{"formula": "tetragonal Hf2O9Sr3Zr", "sg": "P4/mmm", "case": "under biaxial strain of -1.5% in the (001) plane", "xc": "r2SCAN", "hole effective mass (harmonic mean over directions) [mₑ]": 1.263, "E_strained − E_unstrained [meV per atom]": 8.747, "average in-plane stress (tensile positive) [GPa]": -6.691}
{"formula": "Si2N2O", "sg": "Cmc21", "case": "+3% biaxial strain in the (100) plane", "xc": "PBEsol", "a [Å]": 8.800, "unit-cell edge length b [Å]": 5.687, "c-axis length [Å]": 5.014, "density [g/cm3]": 2.652, "mean NN distance [Å]": 1.678, "d_min(O–first shell) [Å]": 1.631, "experiment": "Si2N2O (Cmc21): a = 8.872, b = 5.492, c = 4.849 Å (diffraction, on the paper's own axes); unstrained Si2N2O (orthorhombic, Cmc21): density = 2.81 g/cm³ (theoretical (full) density)"}
{"formula": "monoclinic HfO6Sr2Ti", "sg": "C2/m", "xc": "r2SCAN", "average of the 6 shortest interatomic distances from the Ti site [Å]": 1.968}
{"formula": "rhombohedral ordered In0.2Al0.8N", "sg": "R-3m", "case": "under biaxial strain of -1.5% in the (0001) plane", "xc": "mBJ", "hole effective mass (harmonic mean over directions) [mₑ]": 0.712}
{"formula": "wurtzite AlSb", "sg": "P63mc", "xc": "PBEsol", "Hill-averaged shear modulus G_H [GPa]": 28.38, "Young's modulus (Voigt–Reuss–Hill average) [GPa]": 72.44, "single-crystal elastic constant C11 [GPa]": 95.81, "single-crystal elastic constant C12 [GPa]": 37.24, "single-crystal elastic constant C13 [GPa]": 27.15, "experiment": "AlSb (F-43m): Young's modulus = 83 GPa (polycrystal, 298 K); AlSb (zincblende, F-43m): shear modulus = 31.1 GPa (isotropic polycrystal average)"}
{"formula": "rhombohedral AlO3Y", "sg": "R-3c", "xc": "GW (G0W0@PBEsol)", "calculated band gap E_g [eV]": 7.2}
{"formula": "rock-salt SrTe", "sg": "Fm-3m", "case": "-3.6% biaxial strain in (111), no Poisson relaxation", "xc": "PBE0", "calculated band gap E_g [eV]": 2.7, "experiment": "unstrained SrTe (Fm-3m): smallest direct gap = 3.6 eV (optical spectroscopy)"}
{"formula": "orthorhombic Br3Cl3Cs3KRb2", "sg": "Cmm2", "case": "under biaxial strain of +3.6% in the (010) plane", "xc": "PBE+D3", "calculated lowest direct bandgap [eV]": 4.057}